Simulation summary

formula	symmetry	system	theory	remark	result	experiment
TiSiO4	F-43m, #216	external pressure of 2 GPa	BLYP	-	volume 21.1 Å^3/atom	-
ZrTi3N4	I4/mmm	-	LDA	-	DOS within ~0.4 eV of EF 0.423 states/eV per atom	-
HfGeO4	Cmmm, #65	-	MACE-MPA-0 (machine-learned potential)	-	incompressibility 195 GPa	HfGeO4 (I41/a): bulk modulus = 242 GPa (high-pressure angle-dispersive powder X-ray diffraction)
CaF2-type CoSi2	-	-1.5% uniaxial deformation along [110]	LDA	-	calculated band-gap energy 0.00 eV	-
PdNi3Si4	Pm, #6	(100) in-plane biaxial strain of +1%	PBE	-	a-axis lattice constant 5.250 Å; unit-cell edge length b 3.404 Å; lattice constant c 5.853 Å; calculated density 6.267 g cm⁻³; mean distance to the closest neighbouring atom 2.328 Å; shortest center-to-vertex distance in the Si coordination polyhedron 2.263 Å	-
chalcopyrite LiInTe2	-	-	PBE+D3	-	calculated band-gap energy 1.48 eV	band gap = 1.46 eV (chalcopyrite)
Sc2In3BN6	Cm	-	PBE	-	calculated density 5.317 g cm⁻³; mean distance to the closest neighbouring atom 1.951 Å; a-axis lattice constant 12.27 Å; unit-cell edge length b 3.515 Å; lattice constant c 7.810 Å; angle between the a and c axes of the conventional cell 101.1 deg	-
orthorhombic FeS2	-	(001) in-plane biaxial strain of -1%	r2SCAN	-	electron effective mass m* 1.57 m_e	-
TaNbCN	P3m1, #156	external pressure of 7.5 GPa	PW91	-	volume 10.8 Å^3/atom	-
MnTe	P63/mmc	+2.4% biaxial strain in the (0001) plane	r2SCAN	-	magnetization M 1.68 μB per atom	-
Sn4GeSeTe4	R3m, #160	-	PBE	-	volume 31.2 Å^3/atom	-
NaTlO	P6_3mc, #186	-	r2SCAN	-	volume 20.0 Å^3/atom	-
cubic SrTiO3	Pm-3m, #221	-2.4% uniaxial deformation along [111]	rigid-ion Morse (force field)	-	volume 11.9 Å^3/atom	unstrained SrTiO3 (Pm-3m): volume = 11.91 Å³/atom (diffraction)
rhombohedral BiFeO3	R3c, #161	external pressure of 8 GPa	r2SCAN	-	a-axis lattice constant 5.502 Å; lattice constant c 13.39 Å; calculated density 8.878 g cm⁻³; mean distance to the closest neighbouring atom 2.007 Å; shortest center-to-vertex distance in the Bi coordination polyhedron 2.316 Å; volumetric change -5.745 %	BiFeO3 (R3c) at ambient pressure: density = 8.38 g/cm³ (bulk); BiFeO3 (rhombohedrally distorted perovskite, R3c) at ambient pressure: a = 5.578, c = 13.868 Å (hexagonal setting)
ordered Sn0.75Si0.25O2	Cmmm, #65	external pressure of 20 GPa	SevenNet-l3i5 (machine-learned potential)	-	volume 10.4 Å^3/atom	-
HfNbV2O8	C2/m, #12	(100) in-plane biaxial strain of -1.2%	RPBE	-	magnetization M 0.25 μB per atom	-
V6FeNi	Pm-3, #200	-	SevenNet-l3i5 (machine-learned potential)	-	volume 12.7 Å^3/atom	-
CeMoSi	P4/nmm, #129	in the unit cell of CeFeSi	PBEsol	-	DOS within ~0.2 eV of EF 1.488 states/eV per atom	-
LiInHf2O6	R3	-1% uniaxial strain along [0001]	PBEsol	-	a-axis lattice constant 5.386 Å; lattice constant c 14.29 Å; calculated density 7.974 g cm⁻³; mean distance to the closest neighbouring atom 2.042 Å; shortest center-to-vertex distance in the O coordination polyhedron 2.018 Å; maximum first-shell O–neighbour separation r_max 2.240 Å	-
Fe3MnPtNi	P4mm, #99	-	PBEsol	doubtful	volume 11.6 Å^3/atom	-
PbFI	P4/nmm, #129	-	MACE-MPA-0 (machine-learned potential)	-	volume 29.4 Å^3/atom	volume = 26.33 Å³/atom (293 K, diffraction)
SnPtSe4	-	free-standing 2D crystal, in-plane strain: -1%, biaxial	PBEsol	-	strain energy per atom 2.236 meV per atom; average in-plane stress (tensile positive) -0.897 N/m	-
MgCd2SnO4	Amm2	+2% uniaxial strain along [010]	PBE+D3(BJ)	-	volume 15.0 Å^3/atom	-
ordered Ta0.6Nb0.4C	Cm, #8	+1.5% uniaxial deformation along [001]	PBEsol	-	DOS within ~0.2 eV of EF 0.813 states/eV per atom; strain energy per atom 1.996 meV per atom; σ_uniaxial (tensile > 0) 3.736 GPa	-
ordered Al0.75Ga0.25N	Pm-3m, #221	ε_biax = +2.25% in the (001) plane, all other strains zero	PBEsol	-	mean distance to the closest neighbouring atom 2.047 Å; shortest center-to-vertex distance in the N coordination polyhedron 2.047 Å; maximum first-shell N–neighbour separation r_max 2.094 Å	-
Ba2TiSnO6	Amm2, #38	-	PBEsol	-	maximum first-shell O–neighbour separation r_max 2.088 Å	-
MgCdZn2O4	Cm	-	PBE	-	a-axis lattice constant 12.30 Å; unit-cell edge length b 3.371 Å; lattice constant c 5.872 Å; calculated density 5.128 g cm⁻³; mean distance to the closest neighbouring atom 2.019 Å; angle between the a and c axes of the conventional cell 118.2 deg	-
ordered Ga0.75Al0.25N	P3m1, #156	-	GW (G₀W₀@PBE)	-	calculated band-gap energy 3.60 eV	Ga0.75Al0.25N (alloy, P63mc): band gap = 3.95 eV (film, 106 nm, 300 K, spectroscopic ellipsometry)
PdHfO3	R-3, #148	-	PBE	-	DOS within ~0.2 eV of EF 1.082 states/eV per atom	-
ordered Ge0.125Si0.875C	P3m1, #156	[1-100]–[0001] shear strain: +2.25%	GLLB-SC	-	calculated band-gap energy 3.21 eV	-
CO2	P6_222, #180	-	PBE	-	volume 8.3 Å^3/atom	CO2 (Pa-3): volume = 14.82 Å³/atom (150 K, diffraction)
Hf2S3O	P2_1, #4	(001) in-plane biaxial strain of -2.4%	PBE	-	electron effective mass m* 0.86 m_e	-